{"formula": "TiTaNb2", "sg": "P4mm", "xc": "GGA-PBEsol", "bulk modulus B [GPa]": 167}
{"formula": "Br4K2Pd", "sg": "P4/mmm, tetragonal", "case": "+2% uniaxial strain along [001]", "xc": "PBEsol0", "calculated Eg [eV]": 3.19, "observed": "unstrained Br4K2Pd (P4/mmm): optical gap 1.82 eV (single crystal, 8 K, optical absorption)"}
{"formula": "alpha-Zr", "case": "+2% biaxial strain in the (0001) plane", "xc": "GGA-PBEsol", "phonon-limited resistivity along the c axis at 300 K [micro-ohm cm]": 49.80, "λ": 0.694, "electron mean free path (EMFP) at 300 K [nm]": 2.948, "observed": "Zr (hcp, P63/mmc): electron–phonon coupling constant 0.41 (by McMillan's formula, Coulomb pseudopotential taken as 0.13); unstrained Zr (P63/mmc): resistivity 41 μΩ cm (293 K, soft)"}
{"formula": "anatase-type O2Sn", "xc": "GGA-PBEsol", "ΔEf [eV/atom]": -1.68, "observed": "O2Sn (tetragonal, P42/mnm): formation enthalpy -577.6 kJ/mol (298.15 K)"}
{"formula": "Cu3Al2GaO6", "sg": "C2/m", "xc": "GGA-PBEsol", "ΔEf [eV/atom]": -1.90}
{"formula": "AlMoRu2", "sg": "Fm-3m, cubic", "xc": "GGA-PBEsol", "elastic stiffness constant C44 [GPa]": 118.8, "Drude plasma energy ħω_p averaged over directions [eV]": 3.780, "mean ρ0 × λ over crystal directions [10⁻¹⁶ Ω m²]": 10.61, "νH": 0.338, "vL (polycrystal) [km s⁻¹]": 6.358, "polycrystalline transverse sound velocity [km s⁻¹]": 3.144}
{"formula": "F6LiP", "sg": "R-3, rhombohedral", "xc": "GGA-PBEsol", "isotropic shear modulus μ (Hill approximation) [GPa]": 19.11, "VRH-averaged elastic modulus E [GPa]": 43.61, "elastic stiffness constant C11 [GPa]": 38.56, "elastic stiffness constant C12 [GPa]": -0.86, "elastic stiffness constant C13 [GPa]": 15.15}
{"formula": "zinc-blende BP", "sg": "F-43m, cubic", "xc": "GGA-PBE", "average volume per atom [Å^3/atom]": 11.8, "observed": "volume 11.77 Å³/atom (diffraction)"}
{"formula": "O4PbSi", "sg": "I4_1md, tetragonal", "xc": "GGA-PBEsol", "remark": "doubtful: the cell and its end members may not have kept one structure", "ΔE_mix vs. P42/mnm PbO2 and P42/mnm SiO2 [meV atom⁻¹]": 196.3}
{"formula": "BaHgO2", "sg": "R-3m, rhombohedral", "case": "-1% biaxial strain in the (0001) plane", "xc": "GW (G₀W₀@PBE)", "calculated direct gap Eg,dir [eV]": 4.463}
{"formula": "Zn2STe", "sg": "R3m", "case": "-0.5% uniaxial strain along [0001]", "xc": "LDA", "calculated Eg [eV]": 0.32, "observed": "unstrained ZnS0.5Te0.5 (alloy): band gap 2.36 eV"}
{"formula": "ordered Sc0.5Al0.5N", "sg": "P4/mmm, tetragonal", "xc": "GGA-PBEsol", "calculated direct gap Eg,dir [eV]": 0.576}
{"formula": "famatinite Cu3S4Sb", "xc": "r²SCAN", "average volume per atom [Å^3/atom]": 19.4, "observed": "volume 19.55 Å³/atom (diffraction)"}
{"formula": "C4MoRuW2", "sg": "Pmm2, orthorhombic", "xc": "GGA-PBEsol", "ρ [g cm⁻³]": 12.63, "average nearest-neighbor distance [angstrom]": 2.165, "lattice parameter a [angstrom]": 2.881, "lattice constant b [angstrom]": 5.601, "c-axis length [angstrom]": 4.991, "average Ru-site bond length (6 nearest neighbors) [angstrom]": 2.183}
{"formula": "CdAs2O6", "sg": "P-31m", "xc": "GGA-PBEsol", "average volume per atom [Å^3/atom]": 11.2, "observed": "volume 10.91 Å³/atom (293 K, diffraction)"}
{"formula": "NaMg5", "sg": "P-62m", "xc": "GGA-PBEsol", "ρ [g cm⁻³]": 1.678, "average nearest-neighbor distance [angstrom]": 3.199, "lattice parameter a [angstrom]": 5.621, "c-axis length [angstrom]": 5.227, "Na–neighbour distance averaged over the 12 closest atoms [angstrom]": 3.251, "Mg–neighbour distance averaged over the 12 closest atoms [angstrom]": 3.227}
{"formula": "ordered Mg0.5Zn0.5Te", "sg": "P-4m2, tetragonal", "case": "+1% biaxial strain in the (001) plane, other dimensions held", "xc": "WC", "calculated direct gap Eg,dir [eV]": 1.446}
{"formula": "3R-AgInO2", "case": "+1% biaxial strain in the (0001) plane", "xc": "GGA-PBEsol", "ε⊥ (normal to the (0001) plane) [%]": -0.565}
{"formula": "AlAs3In2", "sg": "Imm2, orthorhombic", "xc": "LDA", "remark": "doubtful: the gap is so narrow that the bands may be inverted", "mh* (harmonic average over directions) [m₀]": 0.060}
{"formula": "ZrHfN2", "sg": "R-3m", "xc": "LDA", "ΔEf [eV/atom]": -2.20}
{"formula": "ordered GaP0.5Sb0.5", "sg": "I-42d, tetragonal", "xc": "GGA-PBEsol", "average volume per atom [Å^3/atom]": 23.9}
{"formula": "In3Pt2", "sg": "P-3m1, trigonal", "xc": "LDA", "remark": "doubtful: it includes the strain energy of another functional's geometry", "ΔEf [eV/atom]": -0.47}
{"formula": "wurtzite ZnO", "sg": "P63mc", "xc": "GGA-PBEsol", "calculated direct gap Eg,dir [eV]": 0.681, "observed": "band gap 3.3 eV (adamantine, 300 K)"}
{"formula": "AlB2-type B2Ta", "xc": "PET-OMAD-S (machine-learned potential)", "isotropic shear modulus μ (Hill approximation) [GPa]": 182.0, "VRH-averaged elastic modulus E [GPa]": 445.2, "elastic stiffness constant C11 [GPa]": 521.4, "elastic stiffness constant C12 [GPa]": 123.1, "elastic stiffness constant C13 [GPa]": 190.2, "elastic stiffness constant C33 [GPa]": 373.1, "observed": "shear modulus 228 GPa (powder), Young's modulus 478 GPa (ceramic, 298 K, extrapolated to zero porosity)"}